Relaxed structures from a DFT study of Zn on Mg's site in MgAl2O4 (Fd-3m)

They can include metastable forms and reference structures, such as a clean host or a free molecule. Learned potentials proposed many of the starting structures, and made any amorphous part.

A periodic cell (Al24Mg11O48Zn), relaxed in r2SCAN:
84
Lattice="-8.0847 -4.0424 4.0424 -4.0424 4.0424 8.0847 -4.0424 8.0847 -4.0424" pbc="T T T"
Al -4.038 6.058 -2.026
O -5.95 6.173 -1.916
O -9.993 3.929 -0.115
O -4.149 6.173 -0.114
O -5.949 7.974 -0.113
Al -2.023 2.015 0
Al -8.08 4.045 0
Al -6.061 6.063 -0.005
O -3.934 1.909 0.109
O -6.169 4.151 0.106
O -7.97 5.953 0.106
Mg -7.074 1.009 1.009
Zn -11.115 5.053 1.008
Mg -7.072 9.094 1.007
O -3.937 0.104 1.911
O -10.214 1.905 1.909
O -2.134 1.908 1.909
O -7.971 4.153 1.909
O -6.168 5.954 1.907
Al -2.025 0 2.018
Al -4.043 2.017 2.02
Al -6.06 4.042 2.017
Al -8.079 6.061 2.015
O -8.192 -0.116 2.129
O -5.954 2.131 2.127
O -12.238 3.929 2.13
O -4.15 3.931 2.126
O -9.992 6.175 2.131
O -8.195 7.972 2.127
Mg -5.06 -1.018 3.036
Mg -9.102 3.038 3.021
Mg -5.05 7.072 3.029
O -8.195 -1.911 3.927
O -9.993 -0.115 3.93
O -4.151 2.128 3.93
O -5.951 3.934 3.928
O -8.196 6.171 3.927
O -9.996 7.971 3.928
Al -8.082 0.004 4.041
Al -6.062 2.024 4.039
Al -12.123 4.043 4.042
Al -4.039 4.038 4.037
Al -10.108 6.061 4.044
Al -8.084 8.082 4.039
O -7.976 1.917 4.146
O -7.973 9.99 4.15
O -6.174 0.114 4.15
O -10.215 4.152 4.152
O -12.016 5.952 4.153
O -6.171 8.189 4.15
Mg -11.113 1.008 5.048
Mg -7.073 5.052 5.05
Mg -11.116 9.094 5.05
O -7.972 0.116 5.949
O -3.929 4.15 5.947
O -6.17 1.917 5.952
O -12.016 4.151 5.953
O -10.216 5.953 5.954
O -7.973 8.189 5.951
Al -6.064 0.005 6.059
Al -8.083 2.025 6.059
Al -10.104 4.041 6.062
Al -12.127 6.063 6.063
Al -6.061 8.08 6.061
O -9.995 2.13 6.17
O -8.194 3.934 6.171
O -14.038 6.172 6.173
O -5.95 6.169 6.172
O -12.236 7.974 6.173
Mg -9.086 -1.019 7.061
Mg -5.044 3.037 7.078
Mg -9.093 7.072 7.072
O -8.193 2.131 7.971
O -9.996 3.93 7.973
O -12.237 6.174 7.975
Al -10.102 2.018 8.079
Al -8.086 4.041 8.083
Al -14.149 6.058 8.084
O -10.21 0.105 8.186
O -12.014 1.907 8.188
O -6.176 4.15 8.194
O -10.214 1.908 9.989
Al -10.106 -0.001 10.097
Al -12.123 2.015 10.099

A periodic cell (Al24Mg11O48Zn, charge +2), relaxed in r2SCAN with forces of up to 0.19 eV/Å left:
84
Lattice="-8.0847 -4.0424 4.0424 -4.0424 4.0424 8.0847 -4.0424 8.0847 -4.0424" pbc="T T T"
Al -4.066 6.018 -2.021
Al -6.115 8.051 -1.992
O -5.945 6.14 -1.92
O -4.132 6.169 -0.103
O -5.942 7.984 -0.074
Al -2.076 2.031 -0.022
Al -5.998 6.062 0.005
O -3.932 1.892 0.136
Al -7.956 4.082 0.062
O -6.097 4.141 0.12
O -7.825 5.973 0.087
O -9.815 4.448 0.432
Mg -7.071 1.05 1.03
Zn -11.638 5.066 0.997
Mg -7.083 9.088 1.047
O -9.823 5.575 1.546
O -3.937 0.086 1.936
O -10.253 1.879 1.883
O -2.101 1.889 1.908
O -6.105 5.952 1.926
Al -4.019 1.997 2.049
Al -5.977 4.032 2.034
O -7.818 4.11 1.953
Al -7.971 5.999 1.969
O -8.233 -0.086 2.086
O -5.912 2.126 2.14
O -4.103 3.913 2.145
O -8.296 7.895 2.083
O -12.287 3.864 2.194
Mg -9.135 3.09 2.973
Mg -5.008 7.042 3.045
Mg -5.048 -1.043 3.094
O -10.084 7.874 3.82
O -8.261 -1.824 3.85
O -10.038 -0.1 3.905
O -5.912 3.947 3.948
O -8.312 6.12 3.85
Al -8.118 0.066 3.996
Al -6.069 2.062 4.012
O -4.133 2.132 3.964
Al -4.029 4.036 4.038
Al -8.135 8.033 4.006
O -6.193 0.144 4.146
O -8.002 1.956 4.133
Al -12.145 4.038 4.087
O -6.227 8.106 4.108
O -7.987 9.971 4.123
O -10.244 4.183 4.187
O -12.023 5.977 4.174
Al -10.139 6.04 4.236
Mg -7.103 5.038 5.01
Mg -11.108 1.012 5.063
Mg -11.141 9.083 5.053
O -7.963 0.111 5.915
O -6.196 1.992 5.939
O -8.018 8.151 5.896
Al -6.091 0.19 6.009
Al -8.119 2.075 6.041
O -12.048 4.205 5.998
O -3.88 4.181 5.994
O -10.26 5.991 6.047
Al -10.126 4.045 6.112
Al -12.167 6.093 6.125
O -5.989 6.162 6.141
Al -6.098 8.044 6.061
O -10.013 2.154 6.175
O -8.223 3.97 6.18
O -14.103 6.281 6.289
O -12.304 8.011 6.256
Mg -9.09 -1 7.045
Mg -5.052 3.067 7.063
Mg -9.049 7.062 7.114
O -8.193 2.134 7.96
O -10.01 3.948 7.994
O -12.332 6.24 8.035
Al -10.099 2.053 8.077
Al -8.086 4.041 8.104
Al -14.173 5.879 8.117
O -10.195 0.12 8.156
O -11.993 1.897 8.198
O -6.159 4.155 8.208
Al -10.099 0.061 9.963
O -10.203 1.922 9.991
Al -12.137 2.051 10.066

A periodic cell (Al24Mg11O48Zn, charge -1, atomic moments summing to 0.5 μB), relaxed in r2SCAN with forces of up to 0.17 eV/Å left:
84
Lattice="-8.0847 -4.0424 4.0424 -4.0424 4.0424 8.0847 -4.0424 8.0847 -4.0424" pbc="T T T"
Al -4.039 6.057 -2.025
O -5.953 6.167 -1.912
O -9.98 3.919 -0.127
O -4.152 6.169 -0.109
O -5.954 7.971 -0.109
Al -2.025 2.016 -0.001
Al -8.079 4.042 -0.001
Al -6.061 6.061 -0.002
O -3.938 1.907 0.109
O -6.168 4.149 0.109
O -7.966 5.952 0.107
Mg -7.072 1.009 1.01
Zn -11.115 5.052 1.008
Mg -7.074 9.095 1.006
O -3.943 0.102 1.913
O -10.214 1.9 1.908
O -2.142 1.907 1.909
O -7.963 4.15 1.909
O -6.167 5.952 1.911
Al -2.028 -0.004 2.02
Al -4.045 2.016 2.021
Al -6.06 4.042 2.018
Al -8.079 6.061 2.016
O -8.195 -0.111 2.125
O -5.952 2.132 2.127
O -12.25 3.919 2.142
O -4.152 3.931 2.126
O -9.981 6.187 2.141
O -8.19 7.976 2.131
Mg -5.068 -1.026 3.044
Mg -9.108 3.043 3.015
Mg -5.05 7.073 3.028
O -8.207 -1.899 3.916
O -9.998 -0.111 3.928
O -4.152 2.131 3.928
O -5.949 3.937 3.927
O -8.19 6.173 3.932
O -9.992 7.976 3.932
Al -8.084 0.007 4.039
Al -6.062 2.029 4.04
Al -12.125 4.042 4.044
Al -4.037 4.038 4.034
Al -10.106 6.062 4.044
Al -8.083 8.082 4.04
O -6.175 0.124 4.15
O -7.976 1.924 4.145
O -10.214 4.15 4.16
O -12.015 5.952 4.158
O -6.171 8.186 4.15
O -7.972 9.985 4.151
Mg -7.073 5.05 5.05
Mg -11.117 9.095 5.049
Mg -11.113 1.009 5.051
O -7.972 0.123 5.948
O -3.928 4.149 5.937
O -6.17 1.925 5.953
O -12.013 4.149 5.955
O -10.213 5.951 5.956
O -7.972 8.186 5.952
Al -6.061 0.009 6.061
Al -8.083 2.028 6.059
Al -10.104 4.042 6.062
Al -12.125 6.062 6.062
Al -6.062 8.08 6.06
O -9.995 2.132 6.17
O -8.195 3.936 6.173
O -14.034 6.167 6.169
O -5.954 6.17 6.168
O -12.232 7.971 6.17
Mg -9.079 -1.026 7.056
Mg -5.037 3.043 7.085
Mg -9.094 7.072 7.072
O -8.194 2.131 7.97
O -9.996 3.931 7.971
O -12.232 6.169 7.971
Al -10.102 2.016 8.077
Al -8.088 4.039 8.086
Al -14.148 6.057 8.083
O -10.209 0.102 8.18
O -12.013 1.907 8.184
O -6.185 4.148 8.194
O -10.213 1.907 9.98
Al -10.102 -0.004 10.095
Al -12.123 2.017 10.098

A periodic cell (Al24Mg11O48Zn, charge +1, atomic moments summing to 0.9 μB), relaxed in r2SCAN with forces of up to 0.12 eV/Å left:
84
Lattice="-8.0847 -4.0424 4.0424 -4.0424 4.0424 8.0847 -4.0424 8.0847 -4.0424" pbc="T T T"
Al -4.036 6.046 -2.026
O -5.947 6.174 -1.919
O -10 3.924 -0.107
O -4.143 6.179 -0.115
O -5.94 7.976 -0.121
Al -2.029 2.012 -0.003
Al -8.072 4.045 0.005
Al -6.056 6.064 -0.005
O -3.933 1.907 0.108
O -6.168 4.157 0.105
O -7.97 5.955 0.103
Mg -7.073 1.007 1.013
Zn -11.115 5.055 1.008
Mg -7.075 9.096 1.005
O -3.934 0.107 1.91
O -10.212 1.902 1.91
O -2.13 1.904 1.908
O -7.968 4.16 1.906
O -6.165 5.958 1.905
Al -2.033 0 2.009
Al -4.046 2.018 2.018
Al -6.055 4.043 2.02
Al -8.073 6.063 2.017
O -8.191 -0.123 2.134
O -5.956 2.134 2.126
O -12.23 3.924 2.122
O -4.15 3.928 2.124
O -10.001 6.174 2.121
O -8.198 7.967 2.126
Mg -5.063 -1.015 3.032
Mg -9.099 3.038 3.024
Mg -5.046 7.069 3.032
O -8.186 -1.915 3.937
O -9.989 -0.123 3.931
O -4.151 2.13 3.929
O -5.951 3.936 3.927
O -8.197 6.17 3.925
O -9.996 7.967 3.925
Al -8.081 0.01 4.042
Al -6.064 2.029 4.039
Al -4.041 4.039 4.034
Al -10.105 6.063 4.049
Al -8.083 8.076 4.039
O -6.174 0.118 4.149
O -7.978 1.917 4.144
Al -12.118 4.045 4.05
O -7.973 9.987 4.15
O -10.217 4.16 4.155
O -12.019 5.954 4.153
O -6.172 8.189 4.151
Mg -11.109 1.007 5.05
Mg -7.073 5.052 5.05
Mg -11.118 9.095 5.047
O -7.973 0.118 5.949
O -3.93 4.149 5.947
O -6.17 1.917 5.952
O -12.017 4.157 5.954
O -10.218 5.957 5.957
O -7.971 8.189 5.951
Al -6.066 0.013 6.056
Al -8.084 2.029 6.058
Al -10.102 4.043 6.068
Al -12.127 6.064 6.067
Al -6.06 8.072 6.062
O -9.997 2.133 6.167
O -8.195 3.935 6.172
O -14.041 6.174 6.175
O -5.948 6.165 6.174
O -12.244 7.976 6.183
Mg -9.09 -1.015 7.06
Mg -5.047 3.034 7.075
Mg -9.091 7.068 7.076
O -8.193 2.13 7.971
O -9.998 3.928 7.973
O -12.238 6.179 7.98
Al -10.105 2.018 8.077
Al -8.088 4.04 8.082
Al -14.149 6.047 8.086
O -10.212 0.107 8.188
O -12.014 1.906 8.189
O -6.175 4.149 8.193
O -10.214 1.904 9.992
Al -10.114 -0.001 10.09
Al -12.126 2.012 10.093

A periodic cell (Al52Mg25O104Zn), relaxed in r2SCAN:
182
Lattice="12.1271 4.0424 0 4.0424 0 12.1271 0 -12.1271 4.0424" pbc="T T T"
Al 6.065 2.021 -0.001
Mg 9.097 1.011 1.009
O 1.91 -2.132 1.909
O 9.997 -2.132 1.912
O 4.155 0.111 1.909
O 12.236 0.107 1.91
Al 2.021 -4.043 2.02
Al 8.086 -2.022 2.021
Al 6.066 0 2.021
Al 12.128 2.016 2.02
O 3.932 -4.154 2.13
O 6.175 -1.911 2.129
O 7.978 -0.11 2.131
O 10.216 2.133 2.13
Mg 7.071 -5.053 3.031
Mg 3.026 -1.004 3.026
Mg 11.115 -1.01 3.032
O 6.173 -8.196 3.933
O 3.932 -5.953 3.933
O 12.011 -5.948 3.928
O 2.13 -4.153 3.931
O 10.217 -4.152 3.933
O 7.976 -1.911 3.932
O 6.175 -0.108 3.931
O 12.018 2.132 3.931
Al 8.083 -8.084 4.042
Al 2.021 -6.062 4.042
Al 10.1 -6.064 4.043
Al 4.041 -4.041 4.04
Al 12.129 -4.037 4.045
Al 6.063 -2.019 4.04
Al 8.086 0 4.042
Al 10.107 2.022 4.042
O 4.151 -2.129 4.149
O 4.154 -10.218 4.155
O 1.911 -7.972 4.153
O 9.994 -7.972 4.152
O 8.191 -6.173 4.152
O 5.952 -3.93 4.151
O 12.237 -2.127 4.152
O 1.91 0.11 4.155
O 9.997 0.111 4.152
O 8.196 1.912 4.151
Zn 1.008 -11.116 5.055
Mg 5.052 -7.074 5.052
Mg 9.096 -3.032 5.053
Mg 5.053 1.01 5.052
Mg 13.138 1.011 5.052
O 5.955 -10.216 5.953
O 8.191 -7.975 5.953
O 1.912 -6.171 5.954
O 9.993 -6.174 5.952
O 4.151 -3.93 5.952
O 12.236 -3.93 5.954
O 5.952 -2.129 5.952
O 8.195 0.111 5.953
O 9.997 1.912 5.953
Al 4.046 -10.108 6.064
Al 2.019 -8.08 6.062
Al 10.1 -8.083 6.062
Al 8.082 -6.063 6.063
Al 6.062 -4.04 6.062
Al 4.041 -2.02 6.061
Al 12.127 -2.02 6.064
Al 10.106 0.001 6.064
Al 8.085 2.022 6.062
Al 14.148 4.042 6.066
O 2.135 -9.991 6.178
O 3.931 -8.195 6.173
O 12.012 -8.2 6.18
O 6.171 -5.952 6.172
O 7.974 -4.152 6.171
O 2.13 -1.911 6.174
O 10.216 -1.91 6.172
O 3.932 -0.109 6.173
O 12.018 -0.109 6.174
Mg 7.073 -9.096 7.075
Mg 3.032 -5.05 7.074
Mg 11.121 -5.059 7.069
Mg 7.075 -1.012 7.072
O 3.932 -9.996 7.975
O 2.129 -8.196 7.974
O 10.215 -8.195 7.973
O 7.973 -5.955 7.973
O 6.172 -4.151 7.974
O 3.934 -1.91 7.973
O 12.018 -1.91 7.975
O 10.215 -0.109 7.975
Al 2.02 -10.108 8.089
Al 4.041 -8.085 8.084
Al 12.127 -8.084 8.09
Al 6.062 -6.063 8.084
Al 8.085 -4.044 8.082
Al 10.107 -2.022 8.083
Al 4.043 0 8.083
Al 12.127 0.002 8.086
Al 14.15 2.023 8.086
O 5.953 -7.975 8.193
O 4.151 -6.174 8.193
O 12.238 -6.175 8.197
O 9.997 -3.934 8.193
O 8.195 -2.132 8.194
O 5.955 0.11 8.191
O 14.039 0.112 8.197
O 12.239 1.913 8.197
Mg 9.095 -7.074 9.094
Mg 5.053 -3.031 9.095
Mg 13.137 -3.032 9.095
Mg 9.095 1.012 9.095
O 4.151 -7.976 9.995
O 12.236 -7.975 10
O 5.953 -6.174 9.995
O 14.037 -6.174 9.999
O 8.195 -3.933 9.994
O 9.997 -2.133 9.995
O 4.153 0.112 9.994
O 12.239 0.112 9.997
O 14.042 1.914 9.999
Al 6.063 -8.084 10.104
Al 4.042 -6.064 10.105
Al 12.125 -6.064 10.107
Al 10.107 -4.044 10.105
Al 8.086 -2.021 10.106
Al 6.062 0.002 10.101
Al 14.15 0.002 10.107
Al 12.129 2.023 10.107
O 6.173 -9.996 10.214
O 7.975 -8.194 10.215
O 10.215 -5.955 10.217
O 3.934 -4.153 10.216
O 12.018 -4.153 10.217
O 6.174 -1.909 10.216
O 14.258 -1.912 10.216
O 7.974 -0.11 10.216
O 10.217 2.13 10.216
Mg 3.031 -9.095 11.117
Mg 11.116 -9.096 11.119
Mg 7.075 -5.055 11.115
Mg 11.118 -1.011 11.115
Mg 15.165 3.038 11.123
O 7.974 -9.997 12.015
O 6.171 -8.195 12.015
O 14.259 -8.194 12.018
O 3.932 -5.955 12.017
O 12.015 -5.954 12.018
O 10.215 -4.153 12.018
O 7.975 -1.912 12.017
O 6.178 -0.115 12.013
O 14.259 -0.111 12.018
O 12.017 2.132 12.018
Al 6.064 -10.106 12.125
Al 8.082 -8.086 12.128
Al 10.104 -6.065 12.128
Al 4.043 -4.044 12.126
Al 12.126 -4.042 12.127
Al 6.063 -2.026 12.128
Al 14.148 -2.022 12.127
Al 8.089 0 12.127
O 4.152 -10.216 12.235
O 9.994 -7.976 12.238
O 8.192 -6.175 12.239
O 5.955 -3.935 12.236
O 14.039 -3.933 12.238
O 4.154 -2.133 12.238
O 12.237 -2.131 12.237
O 9.999 0.11 12.236
Mg 5.054 -7.075 13.137
Mg 13.137 -7.075 13.138
Mg 9.095 -3.032 13.138
O 5.952 -10.216 14.036
O 8.191 -7.978 14.04
O 9.994 -6.176 14.04
O 12.237 -3.933 14.039
Al 4.044 -10.107 14.145
Al 10.103 -8.087 14.149
Al 8.083 -6.066 14.15
Al 14.149 -4.044 14.149
O 3.934 -8.194 14.26
O 12.016 -8.193 14.259
O 6.172 -5.953 14.258
O 14.259 -5.955 14.258
Mg 7.068 -9.102 15.165

A periodic cell (Al24Mg11O48Zn, charge -1, net moment 1 μB), relaxed in HSE06:
84
Lattice="-8.0847 -4.0424 4.0424 -4.0424 4.0424 8.0847 -4.0424 8.0847 -4.0424" pbc="T T T"
Al -4.041 6.059 -2.024
O -5.955 6.167 -1.911
O -9.978 3.916 -0.13
O -4.152 6.167 -0.108
O -5.955 7.97 -0.108
Al -2.023 2.019 -0.001
Al -8.081 4.04 -0.004
Al -6.059 6.062 -0.003
O -3.935 1.908 0.108
O -6.171 4.149 0.11
O -7.962 5.949 0.111
Mg -7.069 1.009 1.01
Zn -11.115 5.051 1.008
Mg -7.075 9.098 1.004
O -3.94 0.103 1.914
O -10.216 1.898 1.907
O -2.144 1.907 1.908
O -7.961 4.152 1.907
O -6.171 5.95 1.909
Al -2.026 -0.004 2.021
Al -4.045 2.016 2.019
Al -6.059 4.042 2.018
Al -8.082 6.064 2.019
O -8.195 -0.109 2.124
O -5.951 2.133 2.13
O -12.252 3.916 2.145
O -4.152 3.93 2.128
O -9.979 6.19 2.144
O -8.19 7.979 2.13
Mg -5.065 -1.028 3.045
Mg -9.109 3.044 3.013
Mg -5.052 7.073 3.027
O -8.209 -1.896 3.913
O -9.998 -0.108 3.927
O -4.156 2.134 3.926
O -5.948 3.932 3.926
O -8.189 6.172 3.935
O -9.992 7.978 3.933
Al -8.083 0.005 4.039
Al -6.065 2.026 4.042
Al -12.126 4.04 4.042
Al -4.036 4.041 4.034
Al -10.104 6.064 4.041
Al -8.084 8.08 4.039
O -7.978 1.922 4.145
O -6.174 0.122 4.15
O -10.214 4.152 4.161
O -12.012 5.949 4.16
O -6.172 8.189 4.151
O -7.97 9.983 4.152
Mg -7.072 5.046 5.05
Mg -11.118 9.097 5.047
Mg -11.113 1.009 5.054
O -7.972 0.123 5.948
O -3.928 4.15 5.937
O -6.168 1.922 5.954
O -12.014 4.149 5.952
O -10.212 5.951 5.952
O -7.971 8.189 5.95
Al -6.061 0.007 6.062
Al -8.08 2.026 6.058
Al -10.106 4.042 6.063
Al -12.124 6.061 6.063
Al -6.062 8.079 6.06
O -9.992 2.133 6.171
O -8.197 3.933 6.174
O -14.033 6.167 6.168
O -5.956 6.171 6.167
O -12.231 7.97 6.167
Mg -9.078 -1.028 7.057
Mg -5.036 3.043 7.087
Mg -9.095 7.074 7.071
O -8.197 2.133 7.967
O -9.995 3.93 7.97
O -12.23 6.166 7.97
Al -10.103 2.016 8.077
Al -8.088 4.04 8.086
Al -14.146 6.059 8.081
O -10.209 0.102 8.182
O -12.014 1.909 8.187
O -6.186 4.151 8.194
O -10.215 1.907 9.979
Al -10.102 -0.004 10.096
Al -12.124 2.018 10.099

A periodic cell (Al24Mg11O48Zn, charge +1, net moment 1 μB), relaxed in DD-RSH-CAM with forces of up to 0.25 eV/Å left:
84
Lattice="-8.0847 -4.0424 4.0424 -4.0424 4.0424 8.0847 -4.0424 8.0847 -4.0424" pbc="T T T"
Al -4.038 5.963 -2.026
O -5.935 6.194 -1.923
O -5.874 7.995 -0.19
O -9.993 3.919 -0.109
O -4.14 6.198 -0.133
Al -2.042 2.02 -0.007
Al -8.066 4.043 -0.002
Al -6.051 6.056 -0.013
O -3.939 1.898 0.112
O -6.167 4.168 0.103
O -7.96 5.965 0.105
Zn -10.982 5.208 0.876
Mg -7.077 1.006 1.016
Mg -7.06 9.103 0.992
O -3.964 0.11 1.899
O -10.231 1.902 1.911
O -2.148 1.891 1.897
O -7.965 4.173 1.896
O -6.162 5.969 1.884
Al -2.138 0.003 1.972
Al -4.061 2.035 2.012
Al -6.058 4.047 2.019
Al -8.06 6.073 2.019
O -8.201 -0.122 2.137
O -5.955 2.141 2.131
O -12.25 3.899 2.14
O -4.158 3.931 2.129
O -9.979 6.186 2.146
O -8.188 7.975 2.124
Mg -5.067 -1.011 3.023
Mg -9.095 3.039 3.023
Mg -5.054 7.062 3.054
O -8.218 -1.908 3.921
O -9.994 -0.121 3.926
O -4.16 2.129 3.917
O -5.947 3.929 3.92
O -8.192 6.175 3.92
O -9.987 7.969 3.924
Al -8.092 0.016 4.042
Al -6.068 2.022 4.039
Al -4.042 4.036 4.038
Al -8.081 8.071 4.031
Al -10.098 6.068 4.059
O -6.185 0.103 4.156
O -7.975 1.91 4.152
Al -12.08 4.048 4.161
O -10.216 4.156 4.168
O -12.005 5.938 4.171
O -6.179 8.191 4.163
O -7.972 9.985 4.169
Mg -11.119 9.091 5.044
Mg -11.109 1.009 5.053
Mg -7.073 5.044 5.05
O -7.972 0.107 5.948
O -6.179 1.909 5.947
O -3.926 4.146 5.949
O -12.01 4.154 5.988
O -10.222 5.945 5.959
O -7.973 8.166 5.952
Al -6.064 0.021 6.063
Al -8.087 2.015 6.061
Al -10.089 4.039 6.084
Al -12.124 6.077 6.085
Al -6.055 8.066 6.065
O -9.992 2.136 6.178
O -8.201 3.925 6.176
O -14.032 6.173 6.183
O -5.948 6.167 6.176
O -12.242 7.976 6.184
Mg -9.093 -1.034 7.067
Mg -5.052 3.027 7.077
Mg -9.1 7.058 7.081
O -8.203 2.134 7.97
O -9.996 3.923 7.975
O -12.241 6.185 7.982
Al -10.106 2.009 8.082
Al -8.106 4.039 8.066
Al -14.147 6.049 8.089
O -10.216 0.1 8.193
O -12.009 1.897 8.198
O -6.193 4.148 8.194
O -10.227 1.893 9.999
Al -10.109 -0.01 10.087
Al -12.132 2.011 10.087

A periodic cell (Al24Mg11O48Zn, charge -1, net moment 1 μB), relaxed in DD-RSH-CAM with forces of up to 0.12 eV/Å left:
84
Lattice="-8.0847 -4.0424 4.0424 -4.0424 4.0424 8.0847 -4.0424 8.0847 -4.0424" pbc="T T T"
Al -4.043 6.059 -2.023
O -5.952 6.17 -1.907
O -9.973 3.911 -0.134
O -4.156 6.169 -0.11
O -5.953 7.966 -0.111
Al -2.023 2.02 -0.003
Al -8.081 4.039 -0.005
Al -6.059 6.062 -0.002
O -3.931 1.905 0.111
O -6.174 4.153 0.114
O -7.959 5.944 0.116
Mg -7.068 1.009 1.009
Zn -11.115 5.051 1.008
Mg -7.075 9.098 1.004
O -3.935 0.108 1.908
O -10.22 1.895 1.903
O -2.146 1.903 1.904
O -7.958 4.156 1.903
O -6.175 5.946 1.906
Al -2.025 -0.005 2.021
Al -4.045 2.017 2.019
Al -6.059 4.041 2.018
Al -8.082 6.065 2.021
O -8.199 -0.111 2.126
O -5.947 2.137 2.133
O -12.257 3.911 2.15
O -4.156 3.927 2.132
O -9.974 6.194 2.148
O -8.192 7.976 2.134
Mg -5.063 -1.027 3.043
Mg -9.107 3.043 3.015
Mg -5.052 7.073 3.027
O -8.214 -1.892 3.908
O -9.995 -0.11 3.923
O -4.159 2.138 3.922
O -5.945 3.928 3.923
O -8.191 6.176 3.933
O -9.988 7.976 3.93
Al -8.084 0.005 4.038
Al -6.065 2.024 4.041
Al -12.127 4.039 4.042
Al -4.037 4.041 4.035
Al -10.103 6.064 4.041
Al -8.083 8.081 4.039
O -7.974 1.917 4.149
O -6.178 0.124 4.154
O -10.218 4.155 4.164
O -12.007 5.945 4.163
O -6.175 8.193 4.154
O -7.966 9.98 4.156
Mg -7.072 5.046 5.05
Mg -11.118 9.098 5.047
Mg -11.113 1.009 5.054
O -7.969 0.125 5.944
O -6.173 1.917 5.949
O -12.01 4.152 5.949
O -3.925 4.154 5.934
O -10.215 5.947 5.948
O -7.968 8.193 5.947
Al -6.06 0.006 6.062
Al -8.081 2.025 6.059
Al -10.105 4.042 6.062
Al -12.124 6.061 6.062
Al -6.062 8.08 6.06
O -9.989 2.137 6.176
O -8.2 3.929 6.177
O -14.029 6.17 6.17
O -5.954 6.175 6.169
O -12.233 7.966 6.169
Mg -9.08 -1.026 7.059
Mg -5.038 3.041 7.085
Mg -9.095 7.074 7.071
O -8.201 2.137 7.964
O -9.99 3.927 7.966
O -12.233 6.169 7.966
Al -10.104 2.017 8.078
Al -8.087 4.04 8.085
Al -14.145 6.059 8.08
O -10.214 0.108 8.187
O -12.011 1.906 8.191
O -6.189 4.156 8.198
O -10.219 1.904 9.976
Al -10.101 -0.004 10.097
Al -12.125 2.019 10.099

A periodic cell (Al24Mg11O48Zn, charge +1, net moment 1 μB), relaxed in DD-RSH-CAM with forces of up to 0.18 eV/Å left:
84
Lattice="-8.0847 -4.0424 4.0424 -4.0424 4.0424 8.0847 -4.0424 8.0847 -4.0424" pbc="T T T"
Al -4.035 6.046 -2.023
O -5.94 6.174 -1.908
O -9.975 3.885 -0.139
O -4.142 6.184 -0.117
O -5.939 7.974 -0.118
Al -2.034 2.009 -0.009
Al -7.964 4.053 0.033
Al -6.039 6.076 0
O -3.923 1.898 0.114
O -6.136 4.153 0.111
O -7.953 5.94 0.115
Mg -7.071 1.011 1.013
Mg -7.078 9.093 1.005
Zn -11.261 5.214 1.154
O -3.927 0.101 1.907
O -10.214 1.898 1.897
O -2.12 1.894 1.897
O -7.955 4.156 1.904
O -6.164 5.944 1.901
Al -2.035 -0.009 2.014
Al -4.04 2.009 2.017
Al -6.039 4.039 2.032
Al -8.063 6.066 2.023
O -8.196 -0.121 2.129
O -5.944 2.136 2.131
O -12.232 3.918 2.131
O -4.147 3.922 2.127
O -9.977 6.182 2.14
O -8.197 7.968 2.135
Mg -5.055 -1.028 3.029
Mg -9.098 3.037 3.028
Mg -5.041 7.058 3.022
O -8.198 -1.91 3.906
O -9.986 -0.124 3.923
O -4.152 2.134 3.92
O -5.946 3.926 3.922
O -8.202 6.173 3.93
O -9.998 7.971 3.933
Al -8.08 0.016 4.031
Al -6.061 2.017 4.036
Al -4.055 4.039 4.018
Al -8.094 8.068 4.042
O -7.97 1.909 4.148
Al -12.124 4.043 4.056
Al -10.103 6.07 4.06
O -6.174 0.108 4.151
O -10.225 4.17 4.157
O -12.018 5.963 4.159
O -6.172 8.166 4.151
O -7.959 9.981 4.152
Mg -11.107 1.006 5.047
Mg -7.072 5.043 5.05
Mg -11.127 9.103 5.059
O -7.965 0.103 5.937
O -6.175 1.907 5.944
O -3.926 4.15 5.932
O -7.96 8.188 5.943
O -12.02 4.17 5.954
O -10.237 5.967 5.958
Al -6.058 0.019 6.059
Al -8.083 2.024 6.055
Al -10.104 4.047 6.064
Al -12.134 6.059 6.069
Al -6.059 8.065 6.07
O -9.992 2.141 6.168
O -8.203 3.931 6.176
O -14.045 6.197 6.192
O -5.945 6.166 6.175
O -12.299 7.992 6.234
Mg -9.101 -1.007 7.058
Mg -5.046 3.027 7.07
Mg -9.07 7.061 7.068
O -8.204 2.131 7.963
O -9.995 3.932 7.965
O -12.261 6.203 7.983
Al -10.109 2.037 8.062
Al -8.083 4.037 8.081
Al -14.155 5.962 8.091
O -10.221 0.112 8.161
O -12.01 1.9 8.185
O -6.172 4.146 8.196
Al -10.141 0.009 9.989
O -10.223 1.896 9.975
Al -12.127 2.02 10.08
